{"formula": "MgWS4", "sg": "P2/c, monoclinic", "case": "under biaxial strain of -1.5% in the (100) plane", "xc": "r2SCAN", "E_strain [meV/atom]": 3.501, "average of the two in-plane principal stresses (tension taken as positive) [GPa]": -1.833}
{"formula": "VCr2", "sg": "C2/m, monoclinic", "xc": "LDA", "remark": "doubtful: it includes the strain energy of another functional's geometry", "E_f [eV atom⁻¹]": -0.06}
{"formula": "YRu2GeP", "sg": "I4mm, tetragonal", "xc": "vdW-DF", "volume [Å³ per atom]": 17.6}
{"formula": "CaNi2P2", "sg": "I4/mmm, tetragonal", "xc": "PBEsol", "calculated density [g/cm3]": 5.277, "nearest-neighbor distance averaged over all atoms [Å]": 2.396, "length of lattice vector a [Å]": 3.860, "unit cell dimension c [Å]": 9.267, "mean Ca-site bond distance (CN = 16) [Å]": 2.989, "measured": "a = 3.916, c = 9.363 Å"}
{"formula": "Cs2NaAsBr5Cl", "sg": "I4mm, tetragonal", "xc": "r2SCAN", "remark": "doubtful", "directional harmonic mean hole mass ⟨1/m_h*⟩⁻¹ [m_e]": 1.853}
{"formula": "ordered GaP0.8Sb0.2", "sg": "Imm2, orthorhombic", "case": "under biaxial strain of -0.5% in the (100) plane", "xc": "GFN1-xTB (tight binding)", "volume [Å³ per atom]": 23.4}
{"formula": "GeSi6C", "sg": "R3m", "case": "+2.4% uniaxial strain along [1-100]", "xc": "r2SCAN", "remark": "without LO-TO splitting", "highest-frequency Γ mode without LO–TO splitting [cm^-1]": 742}
{"formula": "GaAlBP3", "sg": "P3m1, trigonal", "case": "at 16 gigapascals", "xc": "PET-MAD-S 1.6 (machine-learned potential)", "lattice thermal conductivity (κ_xx + κ_yy + κ_zz)/3 at room temperature [W m⁻¹ K⁻¹]": 53.64, "lattice thermal conductivity perpendicular to the c axis at room temperature [W m⁻¹ K⁻¹]": 64.24, "c-axis lattice thermal conductivity at room temperature [W m⁻¹ K⁻¹]": 32.44, "Tr(κ_L)/3 at room temperature with zero isotopic mass variance [W m⁻¹ K⁻¹]": 55.96}
{"formula": "K6O2Se", "sg": "P-31m", "xc": "DD-r2SCANH+SOC", "theoretical band gap E_g [eV]": 3.32}
{"formula": "Hg5SSeTe3", "sg": "R3m, rhombohedral", "case": "+2% strain applied along the [0001] axis", "xc": "Stillinger-Weber (force field)", "lowest ω_opt(Γ) (< 0 if imaginary) [cm^-1]": 22.74}
{"formula": "FeAl2", "sg": "Fddd", "xc": "SevenNet-0 (machine-learned potential)", "E_f [eV atom⁻¹]": -0.32, "measured": "FeAl2 (P-1): formation enthalpy -18.9 kcal/mol (298 K)"}
{"formula": "chalcopyrite silver indium sulfide", "case": "under biaxial strain of -3% in the (001) plane", "xc": "r2SCAN", "E_strain [meV/atom]": 6.379, "average of the two in-plane principal stresses (tension taken as positive) [GPa]": -1.388}
{"formula": "Cu2Al2SO3", "sg": "Cm, monoclinic", "xc": "HSE06", "theoretical band gap E_g [eV]": 1.21}
{"formula": "CaScCu2Si2", "sg": "P-3m1, trigonal", "xc": "r2SCAN", "calculated density [g/cm3]": 4.219, "nearest-neighbor distance averaged over all atoms [Å]": 2.582, "length of lattice vector a [Å]": 4.138, "unit cell dimension c [Å]": 7.121, "mean Si-site bond distance (CN = 10) [Å]": 2.800}
{"formula": "Ti8CuAgZn2", "sg": "I4/mmm, tetragonal", "xc": "TM", "theoretical band gap E_g [eV]": 0.00}
{"formula": "defect chalcopyrite manganese thiogallate", "case": "under biaxial strain of -3% in the (001) plane", "xc": "HSE06", "volume [Å³ per atom]": 21.7, "measured": "unstrained MnGa2S4 (C2/c): volume 20.77 Å³/atom (diffraction)"}
{"formula": "AlB7N8", "sg": "P3m1, trigonal", "case": "under biaxial strain of -1% in the (0001) plane", "xc": "GFN1-xTB (tight binding)", "E_strain [meV/atom]": 3.495, "average of the two in-plane principal stresses (tension taken as positive) [GPa]": -8.743}
{"formula": "Mg2PtSn", "sg": "P4/mmm, tetragonal", "xc": "r2SCAN", "calculated density [g/cm3]": 7.824, "nearest-neighbor distance averaged over all atoms [Å]": 2.841, "length of lattice vector a [Å]": 3.179, "unit cell dimension c [Å]": 7.609, "mean Pt-site bond distance (CN = 8) [Å]": 2.728}
{"formula": "BaCdPt2In", "sg": "F222, orthorhombic", "xc": "SevenNet-l3i5 (machine-learned potential)", "K_0 [GPa]": 74}
{"formula": "Ag2PbBr4", "sg": "C2/m", "case": "+1.5% biaxial strain in the (010) plane, other dimensions held", "xc": "GFN1-xTB (tight binding)", "remark": "doubtful: it relaxed to a cell whose proportions differ from the given one's by over 8%", "E_strain [meV/atom]": 2.638, "average of the two in-plane principal stresses (tension taken as positive) [GPa]": 0.887}
{"formula": "Li2BaSe2", "sg": "P-3m1, trigonal", "xc": "PBEsol", "conduction-band effective mass [m_e]": 0.61}
{"formula": "Ca3SeO6", "sg": "R-3, rhombohedral", "xc": "PET-OMat-S+D3(BJ) (machine-learned potential)", "K_0 [GPa]": 118}
{"formula": "Mg3BN3", "sg": "P4/mmm", "xc": "r2SCANh", "theoretical band gap E_g [eV]": 1.28}
{"formula": "ordered ZnS0.25Te0.75", "sg": "R3m, rhombohedral", "xc": "HSEsol", "theoretical direct gap E_g,dir [eV]": 1.345}
{"formula": "SrMg6Ga2", "sg": "P4/mmm, tetragonal", "xc": "HSE06", "theoretical band gap E_g [eV]": 0.00}
{"formula": "Sr2AuP", "sg": "Fm-3m, cubic", "xc": "HSE06", "theoretical direct gap E_g,dir [eV]": 1.309}
{"formula": "Cu2TlInSe4", "sg": "I-4, tetragonal", "xc": "PBEsol", "polycrystalline transverse sound velocity [km s⁻¹]": 1.793, "θ_D from elastic constants [K]": 206.0}
{"formula": "CuO", "sg": "P42/mmc", "case": "-2.4% uniaxial strain along [001]", "xc": "SCAN", "N(E) within ~0.2 eV of E_F [states/eV per atom]": 0.518, "mean Fermi velocity ⟨v_F⟩ [10⁵ m/s]": 3.178}
{"formula": "MgTiTeO6", "sg": "P312, trigonal", "xc": "SevenNet-l3i5 (machine-learned potential)", "volume [Å³ per atom]": 11.6}
{"formula": "Ga2AlN3", "sg": "I-4m2", "xc": "PBEsol", "volume [Å³ per atom]": 11.1}
{"formula": "Zr2MoAu", "sg": "Fm-3m, cubic", "xc": "HSE06", "volume [Å³ per atom]": 18.9}
{"formula": "TaIrSi", "sg": "F-43m, cubic", "xc": "PET-MAD-S 1.6 (machine-learned potential)", "volume [Å³ per atom]": 17.4, "measured": "TaIrSi (Pnma): volume 14.64 Å³/atom (diffraction)"}